First-principles data

Ge_{Li} in LiNbO3-type lithium tantalate (1-in-8 replacement) was studied in DFT (r2SCAN) (remark: doubtful), where its c-axis lattice parameter equals 13.78 Å.

Within DFT (r2SCAN), K2H6SnO6 in R-3 (remark: doubtful) is found to have a c-axis lattice parameter of 12.59 Å. Experiment gives K2H6SnO6 (R-3) a = 6.541, c = 12.813 Å (diffraction).

Within r2SCAN+D3(BJ), Cl_{S} (site 1 of 4) in trigonal Zr2TiVS8 in P-3m1, trigonal (1-in-24 replacement) is found to have a c-axis lattice parameter of 22.97 Å and a ⟨d⟩ from the doped site to its 3 NNs of 2.637 Å.

Zn_{Ag} in rhombohedral silver fulminate (AgNCO) (1-in-6 replacement) was studied in DFT (r2SCAN), where its c-axis lattice parameter equals 5.681 Å, its ⟨d⟩ from the doped site to its 2 NNs equals 2.053 Å and its ΔV/V (per-atom volumes) equals -1.991 %.

Within DFT (r2SCAN), Cl_{O} (6-fold site) in trigonal Ba3SrNb2O9 in P-3m1, trigonal (1-in-18 replacement) is found to have a c-axis lattice parameter of 7.512 Å, a ⟨d⟩ from the doped site to its 2 NNs of 2.625 Å and a ΔV/V (per-atom volumes) of 3.200 %.

Br_{S} in tetragonal germanium disulfide in P4_2/nmc, tetragonal (1-in-16 replacement) was studied in r2SCAN+D3(BJ) (remark: doubtful), where its c-axis lattice parameter equals 11.13 Å.

Within DFT (r2SCAN), Sb_{Se} (site 2 of 2) in orthorhombic Cd2Hg3S3Se2 in Imm2, orthorhombic (1-in-6 replacement) (remark: doubtful) is found to have a c-axis lattice parameter of 30.50 Å.

rhombohedral Ge2Te3 in R-3m, rhombohedral was studied in r2SCAN+rVV10 (remark: doubtful: two programs disagree under rev-vdW-DF2), where its c-axis lattice parameter equals 29.75 Å and its average spacing between neighboring layers equals 9.918 Å.

Within DFT (r2SCAN), tetragonal Cr2FeGaN in P4/mmm, tetragonal (remark: doubtful: the cell may not be fully relaxed) is found to have a c-axis lattice parameter of 3.880 Å.

Within DFT (r2SCAN), Pb_{In} in Zr2InN MAX phase (1-in-8 replacement) (remark: doubtful: the k-mesh, or the interpolation on it, may be too coarse) is found to have a c-axis lattice parameter of 14.92 Å, a ⟨d⟩ from the doped site to its 12 NNs of 3.208 Å and a ΔV/V (per-atom volumes) of 0.138 %.

Within r2SCAN+D3(BJ), Si_{Ni} in O1-nickel dioxide (1-in-9 replacement) (remark: doubtful) is found to have a c-axis lattice parameter of 4.431 Å.

Within DFT (PBEsol), Te substituting for Br in CsGeBiBr6 in P312 (1 in 18) is found to have a c-axis lattice parameter of 7.919 Å, a ⟨d⟩ from the doped site to its 2 NNs of 2.845 Å and a ΔV/V (per-atom volumes) of -1.447 %.

tetragonal lithium hydroxide in P4/nmm, tetragonal was studied in r2SCAN+D3(BJ) (remark: doubtful), where its c-axis lattice parameter equals 4.115 Å. Experimentally, LiOH (P4/nmm) has a = 3.557, c = 4.349 Å (tetragonal).

tetragonal NaLiInGaS4 in I-4, tetragonal was studied in DFT (PBEsol) (remark: doubtful), where its c-axis lattice parameter equals 10.49 Å.